{"compound": "Mg₄Rh₇As₆", "space_group": "Im3̄m, cubic", "system": "Mg-site Mn, on 1 of 8 sublattice sites", "method": "MACE-MPA-0 (machine-learned potential)", "substitution energy [eV]": 1.2}
{"compound": "tin sesquisulfide (Sn₂S₃)", "system": "isolated sheet", "method": "rev-vdW-DF2", "ionization energy [eV]": 5.8}
{"compound": "SrCuMnTe₃ (001) surface", "space_group": "P2₁/m, monoclinic", "system": "thickness t = 9.0 Å", "method": "optPBE-vdW", "net magnetic moment [μB/atom]": 0.7}
{"compound": "ordered Hf₀.₅Zr₁.₅TaN₃", "space_group": "Cm, monoclinic", "method": "HSE06", "density of states within about 0.4 eV of the Fermi level [states/eV per atom]": 0.275}
{"compound": "TaPt", "space_group": "Pmma", "method": "PBEsol", "remark": "without LO-TO splitting", "highest zone-center phonon frequency [cm-1]": 190}
{"compound": "TlIn₂N₃O₆", "space_group": "C2, monoclinic", "method": "HSE06", "remark": "doubtful", "hole mass (harmonic mean over directions) [m_e]": 1.111}
{"compound": "ordered In₀.₆Ga₀.₄P₀.₄As₀.₆ (010) surface", "space_group": "Cm, monoclinic", "system": "thickness t = 8.2 Å", "method": "r2SCAN+D3(BJ)-ATM", "calculated smallest direct gap [eV]": 1.539}
{"compound": "RuAl₂ (001) surface", "space_group": "I4/mmm, tetragonal", "system": "thickness t = 12.6 Å", "method": "AM05", "remark": "doubtful: it includes the strain energy of another functional's geometry", "surface energy [J/m2]": 2.0}
{"compound": "Pd2AsTe", "space_group": "P21/c", "method": "r2SCAN+D3(BJ)", "calculated band gap [eV]": 0.0}
{"compound": "Rh₂Co₁₂NiPt", "space_group": "I4/mmm, tetragonal", "method": "PBEsol", "density of states within about 0.4 eV of the Fermi level [states/eV per atom]": 1.264, "spin polarisation near the Fermi level [%]": -43.23, "largest spin moment on one atom [μB]": 1.661, "energy of mixing from RhCo6Pt and RhCo6Ni in the P4/mmm structure [meV/atom]": 3.029}
{"compound": "orthorhombic indium monosulfide", "method": "GW (G₀W₀@PBE)", "remark": "doubtful: the k-points may have missed a band edge, or a crossing of bands", "calculated widest gap near the Fermi level [eV]": 1.780, "calculated gap between filled and empty levels [eV]": 1.780, "experimental value": "band gap = 2.11 eV (orthorhombic, single crystal, 10 K, optical absorption)"}
{"compound": "Hf₃GaN₂", "space_group": "P6₃/mmc, hexagonal", "system": "N-site S, on 1 of 16 sublattice sites", "method": "HLE17", "density of states within about 0.4 eV of the Fermi level [states/eV per atom]": 0.364}
{"compound": "Cs2SnCl4Br2", "space_group": "I4/mmm", "system": "(100) surface, 15.0 Å film", "method": "LDA", "remark": "doubtful: it includes the strain energy of another functional's geometry", "surface energy [J/m2]": 0.2}
{"compound": "TaCrGaC", "space_group": "P6̄m2, hexagonal", "system": "neutral Ga on the Cr site, supercell size: 32 atoms", "method": "r2SCAN+rVV10", "remark": "doubtful", "net spin moment of the cell [μB]": 13.67}
{"compound": "Co₄Pt₅Cu", "space_group": "P4/mmm, tetragonal", "method": "r2SCAN", "formation energy [eV/atom]": -0.2}
{"compound": "FrYO₂ (112̄0) surface", "space_group": "P6₃/mmc, hexagonal", "system": "thickness t = 5.3 Å", "method": "PBEsol", "electron affinity [eV]": 1.4}